Computed values

| Crystal | Symmetry | System | Theory | Remark | Vacuum work function [eV] | measured |
|---|---|---|---|---|---|---|
| HfWO₄(100) | Pmn2₁ | 9.1 Å thick film | DFT-PBE | - | 2.86 | - |
| Mn (manganese) | Fm3̄m | (311) face, 13.6 Å thick film | DFT-r2SCAN | doubtful | 4.47 | Mn (I-43m): work function = 4.1 eV (photoelectric) |
| B20 PtAl(110) | P2₁3 | 10.4 Å thick film | DFT-PBE | - | 4.59 | - |
| PdTa2S3Se3 | Cm | sheet, 2 layers | PBE+D3(BJ) | doubtful | 5.45 | - |
| HfCoNiSi₂(100) | I4̄m2 | 5.5 Å thick film | DFT-PBE | - | 4.33 | - |
| L21 MnAu₂Al(110) | - | 6.8 Å thick film | RPBE | - | 4.37 | - |
| CoFe(001) | Imma | 15.9 Å thick film | DFT (LDA) | - | 4.88 | - |
| AgCu(001) | C2/m | 4.3 Å thick film | DFT-r2SCAN | doubtful | 4.50 | - |
| Nb₂AsP(010) | Imm2 | 5.1 Å thick film | DFT (LDA) | - | 4.65 | - |
| Zr6CN5 | C2/m | (100) surface, 9.7 Å film | DFT (LDA) | - | 2.93 | - |
| PdNb₂S₆ | C2/m | 2D sheet, 2 ML | rev-vdW-DF2 | - | 5.78 | - |
| CaSiGe(112̄0) | R3m | 5.8 Å thick film | DFT (LDA) | - | 3.80 | - |
| RhIrO4 | Cmmm | (010) surface, 6.4 Å film | DFT-PBEsol | - | 6.21 | - |
| Ni₂Au(100) | C2/m | 19.6 Å thick film | DFT (LDA) | - | 5.31 | - |
| MoReS₄ | Cc | 2D sheet, 2 ML | r²SCAN+D3(BJ) | - | 4.46 | - |
| AlSb (aluminum antimonide) | - | (110) slab, ~8 Å thick, outermost Sb replaced by As | revPBE | - | 4.72 | - |
| HfB₂ (hafnium diboride) | - | (112̄0) slab, ~8 Å thick, outermost Hf replaced by Sc | rev-vdW-DF2 | - | 3.97 | - |
| Ta2NbCN2 | Amm2 | (010) surface, 18.3 Å film | DFT-r2SCAN | - | 4.56 | - |
| PdNiSi₂(100) | Pmn2₁ | 8.5 Å thick film | DFT-PBEsol | - | 4.82 | - |
| HfTiSi4 | F222 | (110) surface, 8.4 Å film | DFT-PBEsol | - | 4.16 | - |
| Co2AsSb | Cm | (010) surface, 11.0 Å film | DFT-r2SCAN | - | 5.00 | - |
| MgY₂C₂(112̄0) | P6̄m2 | 3.7 Å thick film | DFT-PBEsol | - | 3.07 | - |
| MoSi2-type Ti₂Zn(001) | I4/mmm | 5.4 Å thick film | DFT-PBE | - | 4.04 | - |
| PdNb₂O₃S₃ | Cm | 2D sheet, layer number N = 1 | DFT-r2SCAN | doubtful | 5.47 | - |
| β-tin(001) | - | 11.1 Å thick film | DFT (LDA) | - | 4.36 | Sn (I41/amd): work function = 4.4 eV (W0 in W = W0 + alpha T, extrapolated to 0 K, thermionic emission) |
| hcp ruthenium(0001) | - | 6.4 Å thick film | DFT-r2SCAN | - | 4.94 | work function = 5.51 eV ((0001) face) |
| PdTa2Se5 | Cmcm | sheet, 2 layers | optB88-vdW | - | 5.19 | - |
| MgPb(100) | Pmma | 10.7 Å thick film | DFT-PBEsol | - | 3.79 | - |
| W₃Mo₂(010) | Fmmm | 4.5 Å thick film | optB88-vdW | - | 4.85 | - |
| TiNiGe₂(100) | Pmn2₁ | 5.8 Å thick film | DFT-r2SCAN | - | 4.56 | - |
| Ti₂CSi(100) | Imm2 | 5.9 Å thick film | DFT (LDA) | - | 4.09 | - |
| ZrSnS₄ | P2/m | 2D sheet, 5 ML | optB88-vdW | - | 6.63 | - |